Calculated properties

Fr<sub>5</sub>Br<sub>2</sub>I<sub>3</sub> [C2/m] | r2SCAN meta-GGA | volume: 58 Å3/atom
SnPb3Se2Te2 [Imm2] | DFT (PBEsol) | volume: 30 Å3/atom
BaCo6As4 [I4/mmm] | r2SCAN meta-GGA | volume: 16 Å3/atom
NiPd<sub>3</sub>Pt<sub>4</sub>Sn<sub>4</sub> [Cm] | DFT (PBEsol) | volume: 17 Å3/atom
ZrGeSi2O8 [Pm] | r2SCAN meta-GGA | volume: 9 Å3/atom
ZnMg<sub>3</sub>S<sub>4</sub> [Fmm2] | PET-OMat-S+D3(BJ) (machine-learned potential) | volume: 22 Å3/atom
Ga<sub>8</sub>Sn [I4/mmm] | DFT (PBEsol) | volume: 19 Å3/atom
Sn<sub>3</sub>Se<sub>2</sub>S<sub>4</sub> [P-1] | rev-vdW-DF2 | volume: 24 Å3/atom
CoPTe [Pbca] | SevenNet-0 (machine-learned potential) | volume: 17 Å3/atom
CrIr<sub>3</sub> [Pm-3m] | r2SCAN meta-GGA | volume: 14 Å3/atom
Ta<sub>3</sub>B<sub>4</sub> [Immm] | r2SCAN meta-GGA | volume: 10 Å3/atom [measured: volume = 10.30 Å³/atom (diffraction)]
Hf<sub>3</sub>Nb<sub>3</sub>SnSi [R-3] | r2SCAN meta-GGA | volume: 19 Å3/atom
HgZn<sub>4</sub>Se<sub>3</sub>Te<sub>2</sub> [C2] | SevenNet-0 (machine-learned potential) | volume: 27 Å3/atom
Ti<sub>3</sub>CuPt<sub>2</sub> [P4/mmm] | HSE06 hybrid DFT | volume: 15 Å3/atom
ScSeS [P-1] | SevenNet-l3i5 (machine-learned potential) | volume: 22 Å3/atom
La<sub>2</sub>SbTe<sub>3</sub> [P4/nmm] | r2SCAN meta-GGA | volume: 32 Å3/atom